DFT results

Task: estimate the r2SCAN+D3(BJ) result for neutral Mg_Al in Al4MgCa (space group F-43m) (cell size N_atoms = 48).
Answer: density of states within about 0.4 eV of the Fermi level 0.468 states/eV per atom

Task: estimate the DFT (PBEsol) result for Ga8N3P3Sb2 (space group P1).
Answer: density of states within about 0.4 eV of the Fermi level 0.126 states/eV per atom

Q: What does DFT (PBEsol) give for Pb_Al in Al2Co (space group P4/mmm) (1 out of 16)?
A: The density of states within about 0.4 eV of the Fermi level is 0.491 states/eV per atom.

Task: estimate the r2SCAN meta-GGA result for BiIn2O5 (space group C2/c) (remark: doubtful: the cell's symmetry or starting geometry may have kept it from a lower structure).
Answer: density of states within about 0.4 eV of the Fermi level 0.254 states/eV per atom

Q: What does HSE06 hybrid DFT give for Pt substituting for Pd (next to 10 Cu and 2 Pd) in Pd5Cu7 (space group C2/m) (10% Pt)?
A: The density of states within about 0.4 eV of the Fermi level is 0.252 states/eV per atom.

Task: estimate the AM05 result for a neutral He interstitial in LaSnBi2 (space group P4/mmm) (32-atom cell).
Answer: density of states within about 0.4 eV of the Fermi level 0.606 states/eV per atom

Q: What does r2SCAN meta-GGA give for PtMn3 (space group Pm-3m)?
A: The density of states within about 0.4 eV of the Fermi level is 1.101 states/eV per atom, the spin polarisation near the Fermi level is 28.23 % and the largest spin moment on one atom is 3.077 μB.
When it is measured, the ordered moment is 3 μB (for Mn, give or take 0.3, at 77 K, by neutron diffraction, on a powder).

Q: What does DFT-LDA give for SnZn5Sc6 (space group Cmmm)?
A: The density of states within about 0.4 eV of the Fermi level is 0.766 states/eV per atom.

Task: estimate the AM05 result for Ni5AuSe8 (space group F-43m).
Answer: density of states within about 0.4 eV of the Fermi level 0.641 states/eV per atom

Q: What does HSE06 hybrid DFT give for Pb_Si (next to 4 Hf and 4 Si) in C49 HfSi2 (space group Cmcm) (doped with 25% lead)?
A: The density of states within about 0.4 eV of the Fermi level is 0.242 states/eV per atom.

Q: What does DFT (PBEsol) give for neutral Te_V in V2Te3 (space group R-3c) (cell size N_atoms = 30)?
A: The density of states within about 0.4 eV of the Fermi level is 0.750 states/eV per atom, the spin polarisation near the Fermi level is 4.46 %, the net spin moment of the cell is 1.469 μB and the largest spin moment on one atom is 1.722 μB.

Task: estimate the r2SCAN+rVV10 result for Lu_Sc (next to 1 In, 12 Ni and 3 Sc) in InNi8Sc3 (space group P3m1) (doped with 16.7% lutetium).
Answer: density of states within about 0.4 eV of the Fermi level 0.795 states/eV per atom

Task: estimate the HSE06 hybrid DFT result for Au2LaGe2 (space group P4/nmm).
Answer: density of states within about 0.4 eV of the Fermi level 0.282 states/eV per atom

Q: What does r2SCAN meta-GGA give for Ag_In in InCa5 (space group P4/mmm) (1 out of 4)?
A: The density of states within about 0.4 eV of the Fermi level is 0.906 states/eV per atom.

Task: estimate the OFR2 result for Y2Pd6PS7 (space group I222) (middle pair).
Answer: density of states within about 0.4 eV of the Fermi level 0.249 states/eV per atom

Task: estimate the EV93 result for neutral In_i in In9Ag2Sr3 (space group C2/m) (cell size N_atoms = 28).
Answer: density of states within about 0.4 eV of the Fermi level 0.345 states/eV per atom